Simulation summary

We ran r2SCAN meta-GGA on Mo2NbW (space group Fm-3m) and found that its bulk modulus B0 is 260 GPa.

When Nb3Br8 (space group R-3m) (+1% biaxial strain in the (0001) plane) is calculated with PBE+D3(BJ), the energy relative to the unstrained structure is 1.710 meV per atom and the ⟨σ∥⟩ (tension positive) is 1.173 GPa.

We ran DFT (PBE) on GdLaNi4 (space group F-43m) and found that its density of states within about 0.2 eV of the Fermi energy is 0.495 states/eV per atom, its degree of spin polarisation around EF is -9.11 % and its largest on-site spin moment is 6.931 Bohr magnetons.

We ran rev-vdW-DF2 on CdGe2I6 (space group P-3m1) and found that its formation energy from the elements is -0.72 eV/atom.

When Nb3TaN4 (space group R-3m) is calculated with optB88-vdW (remark: doubtful: it includes the strain energy of another functional's geometry), the formation energy from the elements is -1.15 eV/atom.

When InSc2YN4 (space group I4/mmm) is calculated with r2SCAN meta-GGA, the V/N is 12.6 A^3/atom.

We ran DFT (PBEsol) on ZnMgO2 (space group Cm) (under biaxial strain of +1% in the (010) plane) and found that its V/N is 12.0 A^3/atom.

When NbPb2ScO6 (space group Pmm2) is calculated with DFT (PBEsol) (remark: doubtful), the hole effective mass mh* harmonically averaged over directions is 0.590 m_0.

When TiZr2HfO8 (space group C222) (-3% (001) biaxial strain, out-of-plane dimension fixed) is calculated with DFT (PBEsol), the effective mass of electrons is 0.72 m_0.

When Ti2CGe MAX phase (space group P63/mmc) (-2.25% uniaxial strain along [0001]) is calculated with DFT (PBEsol), the energy relative to the unstrained structure is 6.036 meV per atom and the uniaxial stress (tension positive) is -6.072 GPa.

We ran PET-OMAD-S (machine-learned potential) on WTa2Si3C6 (space group P3m1) and found that its lowest optical phonon frequency at Γ (imaginary shown as negative) is 45.76 cm-1.

We ran DFT-LDA on MoWO4 (space group P-6m2) and found that its effective mass of electrons is 0.63 m_0.

We ran DFT (PBEsol) on Al3Ga3Y2N8 (space group Pm) and found that its calculated minimum direct band gap is 2.507 eV.

When hcp Cd (space group P63/mmc) is calculated with DFT (PBEsol), the density is 8.863 g cm⁻³, the mean nearest-neighbour distance is 2.947 Å, the a is 2.947 Å, the lattice parameter c is 5.602 Å and the average Cd-site bond length (12 nearest neighbors) is 3.112 Å. Measurements on Cd (P63/mmc) find a density of 8.7 g/cm³ (given as specific gravity) and a = 2.979, c = 5.619 Å (hexagonal).

We ran HSE06@PBE on Ga3In3S2Se4 (space group Cm) (-1% uniaxial deformation along [100]) and found that its calculated minimum direct band gap is 1.375 eV.

We ran PBE0 on Sn3Ge5 (space group P3m1) and found that its calculated bandgap energy is 0.00 eV.

When NiIrMnNb (space group Pmm2) (+1% uniaxial deformation along [100]) is calculated with DFT (PBEsol), the longest Mn–neighbour distance in the first coordination sphere is 2.757 Å and the average transverse strain is -0.234 %.

When SiC3O8 (space group C2) is calculated with SevenNet-l3i5 (machine-learned potential), the Hill shear modulus is 74.47 GPa, the E_Hill is 167.9 GPa, the isotropic Poisson ratio (VRH) is 0.127, the vL (polycrystal) is 7.731 km/s, the speed of sound (shear waves, polycrystal) is 5.052 km/s and the Debye temperature (elastic) is 789.3 K.

When AuPt (space group P4/mmm) is calculated with DFT (PBEsol), the density is 20.29 g cm⁻³ and the mean nearest-neighbour distance is 2.810 Å.

We ran DFT (PBEsol) on MgZr2N3I (space group P4/mmm) and found that its density of states within about 0.2 eV of the Fermi energy is 0.222 states/eV per atom, its Hill shear modulus is 57.06 GPa, its E_Hill is 146.5 GPa, its single-crystal elastic constant C11 is 311.2 GPa, its single-crystal elastic constant C12 is 124.4 GPa and its single-crystal elastic constant C13 is 30.33 GPa.

When Pb2SSe (space group R-3m) is calculated with r2SCAN meta-GGA, the single-crystal elastic constant C33 is 82.76 GPa, the single-crystal elastic constant C44 is 47.74 GPa, the isotropic Poisson ratio (VRH) is 0.264, the vL (polycrystal) is 3.553 km/s, the speed of sound (shear waves, polycrystal) is 2.011 km/s and the Debye temperature (elastic) is 219.8 K.

When SiSn (space group Imm2) (-1% uniaxial strain along [100]) is calculated with DFT (PBEsol), the energy relative to the unstrained structure is 0.835 meV per atom and the uniaxial stress (tension positive) is -0.993 GPa.

When GaInS2 (space group P-6m2) is calculated with optB88-vdW, the V/N is 24.7 A^3/atom.

We ran DFT-LDA on layered MnLi2O3 (space group C2/m) (at 3 gigapascals) and found that its largest on-site spin moment is 2.505 Bohr magnetons. When MnLi2O3 (monoclinic layered honeycomb, C2/m) at ambient pressure is measured, the ordered moment is 2.29 μB (single crystal, for Mn, 10 K, single-crystal neutron diffraction).

We ran HSE06 hybrid DFT on GeSi3 (space group R-3m) and found that its calculated bandgap energy is 0.97 eV.

We ran SevenNet-l3i5 (machine-learned potential) on L12-ordered Au3Ag (under biaxial strain of +1% in the (001) plane) and found that its energy relative to the unstrained structure is 0.693 meV per atom and its ⟨σ∥⟩ (tension positive) is 0.594 GPa.

We ran DFT-LDA on L10 FePd (space group P4/mmm) (spin polarization neglected) and found that its density of states within about 0.4 eV of the Fermi energy is 2.175 states/eV per atom.

We ran mBJ on Ti3SnO8 (space group C2/m) and found that its calculated minimum direct band gap is 2.861 eV.

We ran rev-vdW-DF2 on Bi4SnTe7 (space group P-3m1) (under biaxial strain of +2.4% in the (0001) plane) and found that its calculated bandgap energy is 0.20 eV.

When Ti7Hf2 (space group Amm2) (+3% uniaxial deformation along [100]) is calculated with AM05, the V/N is 17.9 A^3/atom.

We ran r2SCAN meta-GGA on GaTe (space group Pm-3m) and found that its average vF is 8.563 10⁵ m/s.

When wurtzite SiC (starting from the wurtzite structure) is calculated with HSEsol, the calculated minimum direct band gap is 4.999 eV. Experimentally, SiC (cubic, F-43m) has a smallest direct gap of 6.0 eV (300 K).